Computed values

## Zr₄CuC₂N(112̄0) slab [R3̄m], t_film = 4.9 Å
r2SCAN results
density of states within about 0.2 eV of the Fermi level: 0.474 states/eV per atom

## NbPd intermetallic [P4/mmm]
r2SCAN results
volume: 16.1 Å³/atom

## Sr2CrNbO6 [C2/m]
GW (G₀W₀@r2SCAN) results
remark: not the ground state
theoretical widest gap near the Fermi level: 2.603 eV
theoretical gap between filled and empty levels: 2.603 eV
measured: Sr2CrNbO6 (Fm-3m): band gap = 2.36 eV (diffuse reflectance)

## GaAlB₂P₄ [Pm], point defect v_P⁰ (site 2 of 4), 64-atom simulation cell, with respect to the elemental phases
r2SCAN results
formation energy: 3.89 eV

## PbCO₂Cl [C2/m]
HSE06 results
lattice constant a: 6.040 Å
lattice constant b: 5.987 Å
lattice constant c: 9.619 Å
density: 5.501 g/cm³
mean distance to the nearest neighbour: 1.810 Å
β of the conventional cell: 95.68 °
measured: a = 5.941, b = 5.871, c = 9.421 Å (powder X-ray diffraction, on the paper's own axes)

## Ti4CuAg5 [Amm2]
r2SCAN results
volume: 16.6 Å³/atom

## SrCuSeF(100) slab [P4/nmm], t_film = 8.0 Å
PBEsol results
surface energy: 0.56 J/m2

## Y₃Pd₂Al intermetallic [P4/mmm], (110)-oriented surface, t_film = 9.8 Å
MS-B86bl results
density of states within about 0.2 eV of the Fermi level: 0.588 states/eV per atom

## ScNbO₄ (scandium niobate) [C2/c]
r2SCAN results
volume: 11.0 Å³/atom

## CaZnGa3 [I4mm]
PBEsol results
formation energy: -0.40 eV/atom

## BaPtAs₂O₈ [C2/m], point defect Sn_As, site fraction 1/6
PBEsol results
remark: doubtful
net spin moment of the cell: 0.110 μB
largest spin moment on one atom: 0.033 μB

## YCuP (yttrium copper phosphide) [P6₃/mmc], point defect v_P⁰, periodic cell with 24 atoms
r2SCAN results
density of states within about 0.4 eV of the Fermi level: 0.506 states/eV per atom

## CsTl2NbTe4 [I-42m], (001) surface, 9.0 Å film
LDA results
remark: doubtful: it includes the strain energy of another functional's geometry
surface energy: 0.17 J/m2

## MnNiCl₆ (manganese nickel chloride) [P3̄1m]
LDA results
theoretical widest gap near the Fermi level: 0.446 eV
theoretical gap between filled and empty levels: 0.446 eV

## Mn₂Fe₃Al₃ intermetallic [Immm]
MACE-MPA-0 (machine-learned potential) results
volume: 11.7 Å³/atom

## ZrGeO4 [I41/a], Sn substituting for Ge, 1 in 4
PBEsol results
theoretical widest gap near the Fermi level: 3.813 eV
theoretical gap between filled and empty levels: 3.813 eV

## In₂B₂₅P₂₇ [R3m], long dopant–dopant distance
AM05 results
remark: doubtful: it includes the strain energy of another functional's geometry
interaction energy of the pair (negative for attraction): -0.892 eV

## Mg₅TiIr₆ intermetallic, slab model of the (001) surface, slab thickness ca. 13 Å, Miller indices {110} referred to the underlying cubic lattice
PBEsol results
lattice constant a: 4.340 Å
lattice constant b: 6.190 Å
mean distance to the nearest neighbour: 2.608 Å
height between the outermost atoms: 11.49 Å

## Ni₄Cu intermetallic [I4/mmm]
PBEsol results
bulk modulus: 217 GPa

## Sc₃Pt₇Si₄ (scandium platinum silicide) [P1̄], point defect Hf_Sc (16-fold site), site fraction 1/6
r2SCAN+rVV10+SOC results
remark: doubtful: it includes the strain energy of another functional's geometry
substitution energy: 0.96 eV

## Rh₃Pb₂S₂ (rhodium lead sulfide) [R3̄m], point defect In_Pb (6-fold site), site fraction 1/8
optB86b-vdW results
remark: doubtful: the average over energy may be far from the value at the Fermi level itself, and can even change the other way
density of states within about 0.4 eV of the Fermi level: 0.467 states/eV per atom

## wurtzite ZnO [P63mc], Au substituting for Zn, 1 in 18
optB86b-vdW+U results
net spin moment of the cell: 0.998 μB
largest spin moment on one atom: 0.332 μB

## Pb₅SSe₃Te(100) slab [I4mm], t_film = 8.7 Å
HSE06 results
electron affinity: 3.41 eV

## BaSr₄InAl₅ intermetallic [P6̄m2], point defect Sn_Al (3-fold site), site fraction 1/20
HSE06 results
remark: doubtful: it includes the strain energy of another functional's geometry
substitution energy: -0.84 eV